First-principles data

According to PBEsol, tetragonal YPt2Ge2 (space group P4/nmm, No. 129) (at 12 gigapascals) has a lowest optical-branch frequency at the BZ center (negative for an imaginary mode) of 59.25 cm^-1.
As measured, unstrained MgSiAs2 (I-42d) has a band gap of 1.83 eV. At the r²SCAN0 level, chalcopyrite MgSiAs2 (space group I-42d) (-1.5% biaxial strain in the (100) plane) shows a calculated electronic band gap of 2.56 eV.
According to PET-OMat-S (machine-learned potential), monoclinic In5GaNAs5 (space group Cm, No. 8) has a lowest optical-branch frequency at the BZ center (negative for an imaginary mode) of 34.38 cm^-1.
At the vdW-DF2 level, rhombohedral CoNi2Sn4 (space group R-3m, No. 166) shows a density of electronic states g(E) within roughly 0.2 eV on either side of the Fermi level of 0.485 states/eV per atom.
At the ωB97X level, monoclinic Sb2Ga2SSe5 (space group Cm, No. 8) (uniaxially strained by +1.5% along [001]) shows a calculated lowest direct bandgap of 5.562 eV.
In the lab, NbSi2 (P6222) shows a Debye temperature of 688 K (from elastic constants, resonant ultrasound). At the PET-OMat-S (machine-learned potential) level, C11b NbSi2 (space group I4/mmm) shows a Debye temperature from elastic constants of 573.2 K.
According to PBEsol, L12 ScIr3 has a V/N of 14.8 Å³/atom.
According to r²SCAN, SiGe7 (space group P-4m2) has a V/N of 22.4 Å³/atom.
At the r²SCAN+D3(BJ)-ATM level, tetragonal La4In2O (space group I4/mmm, No. 139) shows a calculated electronic band gap of 0.00 eV.
According to LDA, SiSn (space group F-43m) (-0.75% biaxial strain in the (111) plane) has an electron effective mass of 0.13 m_0.
At the PBEsol level, VFePd4 (space group Cmmm) (remark: doubtful) shows a total magnetic moment per atom of 0.00 Bohr magnetons per atom.
According to PET-MAD-S 1.6 (machine-learned potential), trigonal Mg3Pd4Sn2 (space group P-3m1, No. 164) has a lowest optical-branch frequency at the BZ center (negative for an imaginary mode) of 48.97 cm^-1.
At the PBEsol level, CuAl8 (space group I4/mmm) (-1% biaxial strain in the (001) plane) shows a density of electronic states g(E) within roughly 0.2 eV on either side of the Fermi level of 0.323 states/eV per atom, a strain energy of 2.253 meV atom⁻¹ and an average of the two in-plane principal stresses (tension taken as positive) of -2.195 GPa.
According to r²SCAN, trigonal MgHgZn4Te6 (space group P3m1, No. 156) has a heat of formation of -0.56 eV atom⁻¹.
At the r²SCAN-L level, orthorhombic Mg2CuScS4 (space group Amm2, No. 38) (remark: doubtful: it includes the strain energy of another functional's geometry) shows a configurational energy (I-42m ordering taken as zero) of 53.92 meV atom⁻¹.
According to r²SCAN, cubic MgScIr4 (space group F-43m, No. 216) has a lowest optical-branch frequency at the BZ center (negative for an imaginary mode) of -31.37 cm^-1.